According to PBE, CdZnSSe (Pmc2$_{1}$) (under uniaxial strain of +2.4% in the [010] direction) has a theoretical bandgap energy of 1.00 eV. As measured, Cd0.5Zn0.5S0.5Se0.5 (wurtzite, P63mc) has a band gap of 2.45 eV (film, 300 K, optical transmission).
According to GW (G0W0 from LDA), WMoS3Se (P3m1) (-0.5% biaxial strain in the (0001) plane) (remark: doubtful) has a theoretical min. direct gap of 1.992 eV.
At the PBE level, L10 NiFe ((001) biaxial strain, ε = +1%) (remark: without LO-TO splitting) shows a highest phonon wavenumber at q = 0 (without LO–TO splitting) of 284 cm-1.
At the GFN1-xTB (tight binding) level, TiMoS$_{2}$Se$_{2}$ (P3m1) (under biaxial strain of +4.5% in the (0001) plane, other dimensions fixed) (remark: doubtful: it relaxed to a cell whose proportions differ from the given one's by over 8%) shows an energy difference ΔE with respect to the unstrained lattice of 35.38 meV atom⁻¹ and an average in-plane normal stress (+ tensile, − compressive) of 6.079 GPa.
According to PET-OMAD-S (machine-learned potential), BaPbHf$_{2}$O$_{6}$ (P4/mmm) ((001) biaxial strain, ε = -1.6%) has an energy difference ΔE with respect to the unstrained lattice of 8.921 meV atom⁻¹ and an average in-plane normal stress (+ tensile, − compressive) of -6.570 GPa.
According to PBEsol, ZrMg$_{2}$ (Fd$\bar{3}$m) (using the CeMg$_{2}$ cell parameters) has a density of electronic states g(E) within roughly 0.2 eV on either side of the Fermi level of 1.905 states/eV per atom.
At the PBE+D3(BJ) level, nevskite (BiSe) ((0001) biaxial strain, ε = -1%) shows a mean atomic volume of 28.9 Å3/atom. In experiments on unstrained BiSe (Fm-3m), the volume is 26.87 Å³/atom (diffraction).
At the PBEsol level, Ni$_{8}$CO (P4/mmm) (under uniaxial strain of +3% in the [001] direction) shows an average lateral strain of -0.716 %.